Calculated properties

Crystal, Symmetry, Case, Theory, Remark, Result, measured
La7Hf, Fm-3m, -, LDA, -, average volume per atom 30.1 Å3/atom, -
Nb7C6, R-3, -, PBEsol, -, average volume per atom 11.8 Å3/atom, -
Sc2SiS, P63/mmc, -, PBEsol, -, mass density 3.36 g cm⁻³; energy above the convex hull of competing phases 165 meV atom⁻¹; DOS at EF 0.51 per eV per atom, -
(001)-oriented ZnNiTcO4 surface, C2221, on: cation, r2SCAN+U, with the H2O split, adsorption energy of H2O at a cation site -1.39 eV; CO adsorption energy minus H2O adsorption energy on a metal/metalloid cation 0.26 eV, -
CsSbS2, C2/c, -, r2SCAN+rVV10, -, average volume per atom 35.5 Å3/atom, CsSbS2 (P21/c): volume = 32.64 Å³/atom (diffraction)
Sr2Y2Cu5Al, R3m, -, r2SCAN, -, formation energy per atom -0.23 eV atom⁻¹, -
Ba3Pb6Te2Se7, P-31m, -, r2SCAN+rVV10, -, mass density 6.99 g cm⁻³; energy above the convex hull of competing phases 25 meV atom⁻¹; E_coh per atom 3.91 eV atom⁻¹, -
gold(I) iodide, P3221, -, r2SCAN, -, bulk elastic modulus 7 GPa, "AuI (P42/ncm): bulk modulus = 18.1 GPa (295 K, synchrotron powder XRD in a diamond-anvil cell to 3.3 GPa)"
vanadyl arsenate, P4/n, -, r2SCAN+rVV10, -, formation energy per atom -1.91 eV atom⁻¹, -
AlB3C3, P6322, elements: metals, r2SCAN, -, lowest energy change on exchanging the positions of two dissimilar atoms 1.85 eV, -
(130)-oriented SrZr4N6 surface, Cmcm, -, r2SCAN, -, VBM depth below vacuum 3.65 eV, -
MgRhSn2, Cmcm, (170) surface, r2SCAN, -, vacuum work function 4.01 eV, -